Simulation summary

At the r2SCAN+U level, Fe2AlVO6 (R3) shows a net moment of 0.20 μB per atom.

At the SCAN level, Sr2LaTaO6 (P21) shows an energy of formation of -3.38 eV per atom.

According to r2SCAN with independent particles and HSE06's gap, triclinic Cs<sub>2</sub>O<sub>7</sub>Se<sub>2</sub> (#1) (gap: HSE06, wavelength: 589, thickness: 500) has a spread of the onset of absorption between polarisations of 0.46 eV, an absorption coefficient at 589 nm of 0.00 per μm, a limiting solar efficiency of a film 500 nm thick of 0.0 %, an electronic permittivity by independent particles of 2.60 and a Abbe number of 48.8.

At the HSE06 with spin-orbit coupling level, orthorhombic AsTaTe (#71) shows a band gap by HSE06 with spin-orbit coupling of 0.00 eV.

According to G₀W₀@r2SCAN, trigonal F<sub>2</sub>O<sub>3</sub>Si<sub>2</sub> (#150) has a calculated excess of the least direct gap over the band gap by G0W0, before the exciton of 0.24 eV.

At the PBEsol level, tetragonal GaNbRh<sub>2</sub> (#139) shows a net moment of 0.00 μB per atom.

At the r²SCAN level, monoclinic Mn<sub>3</sub>N<sub>2</sub>Ni<sub>3</sub> (#5) shows a net moment of 0.00 μB per atom.

At the r²SCAN level, the (001) surface of ZnThO3 (Pnma) shows a surface energy of 1.25 J/m².

At the r2SCAN+U level, rhombohedral Cu<sub>2</sub>O<sub>4</sub>Si (#148) shows a shear modulus of 53 GPa and a Young's modulus of 137 GPa.

At the r2SCANh level, olivine-type Al<sub>2</sub>MgS<sub>4</sub> shows a calculated least direct gap of 4.15 eV, a density of 2.56 g/cm³ and an energy above competing phases of -32 meV/atom. When Al2MgS4 (Pnma) is measured, the optical gap is 4.33 eV (at 13 K, by optical absorption, on a single crystal).

According to r²SCAN, Li3PO4 (Pnma) has a bulk modulus of 77 GPa.

According to r²SCAN, orthorhombic ordered LuVGe<sub>0.25</sub>Si<sub>0.75</sub> (#38) has an energy of formation of -0.59 eV per atom.

According to r²SCAN, monoclinic O<sub>5</sub>WZn<sub>2</sub> (#15) has a volume of 12.1 Å³ per atom.

At the r2SCAN+rVV10 level, rhombohedral Ge<sub>4</sub>Sr (#166) shows a shear modulus of 42 GPa and a Young's modulus of 103 GPa.

At the r2SCAN+rVV10 level, YC3N5 (P21/m) shows an energy of formation of -0.52 eV per atom.

According to r²SCAN, rhombohedral Cu<sub>3</sub>Mn<sub>4</sub>Sn (#166) has a largest atomic moment of 4.02 μB, a magnetisation of 0.00 T, a size of the spin polarisation at Fermi level of 0.00 % and a lead of parallel spins over the best other order of -133 meV per magnetic atom.